B19 PtV by MACE-MPA-0 (machine-learned potential) -> volume per atom 14.3 Å³ per atom; vs observed: PtV (P4/mmm): volume = 14.08 Å³/atom (diffraction)
Ga$_{4}$S$_{3}$Te$_{3}$ (Cm, No. 8), 2D form, thickness 1 layer by mBEEF -> N(E) within ~0.2 eV of E$_{F}$ 0.135 states/eV per atom